Computed values

| crystal | symmetry | system | functional | remark | result | experiment |
|---|---|---|---|---|---|---|
| monoclinic NiPtBi3 intermetallic | P21/m, monoclinic | at 4 GPa | HISS+SOC | - | density of states within about 0.2 eV of the Fermi level 0.403 states/eV per atom | - |
| Mn2PtPdNi2 | P4/mmm | - | r2SCAN | - | net magnetic moment 1.68 μB/atom | - |
| tetragonal UPO | P4/nmm, tetragonal | - | PBEsol | - | lowest optical phonon at the zone centre (negative if imaginary) 93.02 cm⁻¹ | - |
| hexagonal IrGe (iridium germanide) | P63/mmc, hexagonal | - | PBEsol | - | volume 16.0 Å³/atom | IrGe (Pnma): volume = 15.37 Å³/atom (diffraction) |
| Mn3Pb | Pm-3m | - | r2SCAN | not the ground state | density of states within about 0.2 eV of the Fermi level 1.149 states/eV per atom; mean Fermi velocity 3.128 10⁵ m/s; spin polarisation near the Fermi level -70.11 %; elastic constant C12 51.34 GPa; elastic constant C44 32.31 GPa; largest spin moment on one atom 3.943 μB | - |
| Nb2InSn3 | Fdd2 | - | PBEsol | - | formation energy -0.14 eV/atom | - |
| trigonal Ba3Ta2CrO9 (barium tantalum chromium oxide) | P-3m1, trigonal | -1% uniaxial strain along [0001] | r2SCAN+rVV10 | - | volume 13.1 Å³/atom | - |
| rhombohedral Hf2Nb2WC5 (hafnium niobium tungsten carbide) | R3m, rhombohedral | -0.8% biaxial strain in the (0001) plane | r2SCAN | - | volume 11.4 Å³/atom | - |
| monoclinic SnGe3O8 | C2/m, monoclinic | - | WC | - | calculated band gap 1.27 eV | - |
| tetragonal LuSbO4 | I41/amd, tetragonal | - | PET-MAD-S 1.6+D3(BJ) (machine-learned potential) | - | lowest optical phonon at the zone centre (negative if imaginary) 43.88 cm⁻¹ | - |
| tetragonal Sc2HfIn intermetallic | P4/mmm, tetragonal | - | r2SCAN | - | density 6.984 g/cm³; mean distance to the nearest neighbour 3.121 Å; lattice constant a 3.292 Å; lattice constant c 8.408 Å; mean distance from the Hf site to its 12 nearest neighbours 3.209 Å | - |
| Ba3FeSn2O9 | P-3m1 | - | AM05 | - | net magnetic moment 0.27 μB/atom | - |
| LiF2H | R-3m | +3% biaxial strain in the (11-20) plane | PBEsol | - | lowest optical phonon at the zone centre (negative if imaginary) 140.1 cm⁻¹; mean electronic relative permittivity 1.921; long-wavelength refractive index (mean over directions) 1.386 | unstrained LiF2H (R-3m): refractive index = 1.408 (at 589 nm, greatest principal value) |
| tetragonal BaCuGa3 intermetallic | I4mm, tetragonal | +2.4% biaxial strain in the (001) plane | PBEsol | - | volume 21.4 Å³/atom | - |
| Ni2In-type Mn2Sn | P63/mmc | spins alternating (11-20) planes | PBEsol | - | density 8.424 g/cm³; mean distance to the nearest neighbour 2.581 Å | - |
| rhombohedral KTlI2 (potassium thallium iodide) | R-3m, rhombohedral | - | PBEsol | - | formation energy -1.18 eV/atom | - |